Calculated properties

| Crystal | Space group | Theory | Formation energy [eV/atom] | experiment |
|---|---|---|---|---|
| Fe₂Ga₃N₅ | Cmc2₁ | r²SCAN | -0.42 | - |
| ScIr₂Al | Fm3̄m | r²SCAN | -1.09 | - |
| NiPtS₂Cl₂ | P2/m | r²SCAN+rVV10 | -0.57 | - |
| MgCd₂As₂ | P4₂/nmc | r²SCAN+rVV10 | -0.36 | - |
| SiS | Pnma | r²SCAN+D4 | -0.13 | - |
| Bi2Co3O9 | I23 | r²SCAN | -1.16 | - |
| NdSb2 | Cmce | r²SCAN+rVV10 | -0.97 | - |
| CdGeTeSe | P3m1 | r²SCAN+rVV10 | -0.32 | - |
| ScZr₂B₆ | P6/mmm | r²SCAN | -1.02 | - |
| KLi₂YP₂ | P3̄m1 | r²SCAN+rVV10 | -1.06 | - |
| Sc6C2O2N | P-3m1 | r²SCAN | -1.94 | - |
| Co3GeSi5 | P3m1 | r²SCAN | -0.31 | - |
| ScZr2 | R-3m | r²SCAN | 0.03 | - |
| Sc₂IrIn | Fm3̄m | r²SCAN+rVV10 | -0.73 | - |
| YScTe₂S₂ | P1 | r²SCAN | -1.62 | - |
| ZrTaC₂ | R3̄m | GGA-PBEsol | -0.85 | - |
| SrLa₃Mn₄Sn₄ | Pm | r²SCAN | -0.55 | - |
| V₂Te₃I₄ | P3̄m1 | r²SCAN+D4 | -0.54 | - |
| Cu₃TaTe₄ | Pc | r²SCAN | -0.04 | - |
| CaZrSb | I4/mmm | r²SCAN | -0.87 | - |
| PS₂ | P3̄m1 | optB86b-vdW | -0.07 | - |
| Mn₂WSi | Fm3̄m | GGA-PBEsol | -0.32 | - |
| cubic NiP2 | Pa-3 | HSE | -0.44 | NiP2 (C2/c): formation enthalpy = -129 kJ/mol, or -0.4457 eV/atom (powder, thermochemical tables) |
| Hg₂Mo₂O₇ | P1̄ | r²SCAN | -1.64 | - |
| Hf₂ZrTi₂N₅ | I4/mmm | r²SCAN | -1.88 | - |
| Sc₂Be₃Zn | P6₃/mmc | r²SCAN | -0.16 | - |
| monoclinic InVO₄ | C2/m | r²SCAN | -2.26 | - |
| Mg₃As₂I₁₂ | P2/m | HSE | -0.71 | - |
| Y3ZrO6 | R-3 | r²SCAN | -3.68 | - |
| HgAsP | P4₃22 | r²SCAN+rVV10 | 0.04 | - |
| Mn5Si3-type Y₅Si₃ | - | r²SCAN+rVV10 | -0.80 | - |
| chalcopyrite BeCN₂ | I4̄2d | HSEsol | -0.57 | - |